Computed values

When paradamite (Zn$_{2}$(AsO$_{4}$)(OH)) is calculated with DFT (r2SCAN), the theoretical minimum vertical gap between the valence and conduction bands is 3.22 eV.
We ran r2SCAN+U on YFeGe2O7 (C2/m) and found that its mean atomic volume is 12 Å3/atom. In the lab, YFeGe2O7 (P21/m) shows a volume of 12.26 Å³/atom (diffraction).
When the (111) surface of RuTeSe (Pbca) is calculated with DFT (r2SCAN), the surface formation energy is 1.1 J m-2.
We ran DFT (r2SCAN) on the (20-23) surface of Zr4Mn3Fe3Si2 (P-6m2) and found that its surface formation energy is 2.2 J m-2.